{"formula": "Ni2GaGe2", "sg": "Pmmn", "case": "(100) surface, 8.0 Å film", "xc": "r²SCAN+rVV10", "work function [eV]": 4.75}
{"formula": "cubic Laves phase YbCo2", "case": "neutral Co_{Yb} center, 24-atom simulation cell, Co-rich chemical potentials", "xc": "MACE-MPA-0 (machine-learned potential)", "formation energy [eV]": 0.56}
{"formula": "W2MoS6", "sg": "P1", "xc": "HSE06+D3(BJ)", "calculated widest gap near the Fermi level [eV]": 1.528, "calculated gap between filled and empty levels [eV]": 1.528}
{"formula": "Sr3CaS2Cl4", "sg": "Pm", "xc": "rVV10", "bulk modulus [GPa]": 25}
{"formula": "BaSrPdAg", "sg": "C2", "xc": "PET-OMat-S (machine-learned potential)", "shear modulus (Hill average) [GPa]": 13.77, "Young's modulus (Hill average) [GPa]": 35.29, "Poisson's ratio (Hill average)": 0.281, "longitudinal speed of sound in a polycrystal [km/s]": 2.822, "transverse speed of sound in a polycrystal [km/s]": 1.557, "elastic Debye temperature [K]": 162.6}
{"formula": "CaPtPdAl2", "sg": "P4/nmm", "case": "neutral Pt_{Al} center (4-fold site), pure-element reservoirs, 30-atom supercell", "xc": "r²SCAN+SOC", "remark": "doubtful: it includes the strain energy of another functional's geometry", "formation energy [eV]": 0.97}
{"formula": "La3Au3AsP2H3", "sg": "R3", "xc": "PBEsol", "remark": "doubtful: the gap is so narrow that the bands may be inverted", "hole mass (harmonic mean over directions) [m_e]": 0.097}
{"formula": "wurtzite-stannite Cu2ZnGeS4", "sg": "Pmn21", "xc": "HSE06", "calculated widest gap near the Fermi level [eV]": 1.829, "calculated gap between filled and empty levels [eV]": 1.829, "lab value": "band gap 2.04 eV (orthorhombic)"}
{"formula": "Hf2Mn3Fe", "sg": "P63/mmc", "xc": "r2SCAN", "net magnetic moment [μB/atom]": 1.61}
{"formula": "Ta9VMo6", "sg": "P4mm", "case": "middle impurity pair", "xc": "MS-PBEl", "density of states within about 0.4 eV of the Fermi level [states/eV per atom]": 0.902}
{"formula": "tetragonal strontium titanate", "xc": "r²SCAN+D3(BJ)-ATM", "calculated widest gap near the Fermi level [eV]": 2.331, "calculated gap between filled and empty levels [eV]": 2.331, "lab value": "band gap 3.26 eV (perovskite, single crystal, 3 K, optical absorption)"}
{"formula": "Mg2SeTe (11-20)", "sg": "R-3m", "case": "thickness t = 10.0 Å", "xc": "HSE06", "surface energy [J/m2]": 0.62}
{"formula": "BaSr2FeSn2O9", "sg": "P-3m1", "xc": "r²SCAN+rVV10", "remark": "doubtful: it includes the strain energy of another functional's geometry", "energy of mixing from Sr3FeSn2O9 and Ba3FeSn2O9 in the P-3m1 structure [meV/atom]": 1.828}
{"formula": "Zn3Sb2", "sg": "P-1", "case": "S substituting for Sb (site 2 of 2), 1 in 12", "xc": "vdW-DF3-opt1", "remark": "doubtful: it includes the strain energy of another functional's geometry", "substitution energy [eV]": -0.70}
{"formula": "In5GaP5As", "sg": "P3m1", "case": "C_{P} center (site 4 of 5), 1 in every 20 substituted", "xc": "r2SCAN", "lattice constant a [Å]": 4.114, "lattice constant c [Å]": 20.29, "mean distance from the doped site to its 4 nearest neighbours [Å]": 2.224, "change in volume per atom [%]": -1.939}
{"formula": "Ta5Pt", "sg": "C2/m", "case": "(110) surface, 12.7 Å film", "xc": "MACE-MPA-0 (machine-learned potential)", "surface energy [J/m2]": 2.56}